Calculated properties

According to r²SCAN+SOC, Ta4Nb2MoW5 (I4mm) has a DOS within ~0.4 eV of E_F of 0.732 states/eV per atom.

At the GGA-PBEsol level, TaSi (Immm) shows a λ_e-ph of 0.137 and an electron mean free path (EMFP) at room temperature of 18.19 nm.

According to PET-OMAD-S (machine-learned potential), Ba4PTe2I (I4/mmm) (remark: without LO-TO splitting) has a top zone-centre optical mode of 221 cm-1.

At the PET-OMAD-S (machine-learned potential) level, AgTlSe (Pnma) shows a V/N of 23.4 Å3/atom. Experiment gives it a volume of 25.11 Å³/atom (diffraction).

According to r2SCAN meta-GGA, Ba4SSe3 (Cmmm) (+2.4% biaxial strain in the (100) plane) has a static ε_r of 13.9.

At the PBEsol on HSE06 bands + SOC level, layered hexagonal MgMoN2 shows a hole mobility within the (001) plane at room temperature of 641.8 cm² V⁻¹ s⁻¹, a 300 K hole mobility along the crystallographic c axis of 243.4 cm² V⁻¹ s⁻¹, a μ_p (∥ strained plane, avg., 300 K) of 442.6 cm² V⁻¹ s⁻¹ and a hole mobility perpendicular to the strained plane at room temperature of 641.8 cm² V⁻¹ s⁻¹.

At the HSE06+BSE level, InPSSe3 (P1) shows a BSE refractive index at 589 nm of 2.873.

According to HISS, La2AgAl7 (P4mm) (remark: doubtful: the average over energy may be far from the value at the Fermi level itself, and can even change the other way) has a DOS within ~0.2 eV of E_F of 0.275 states/eV per atom.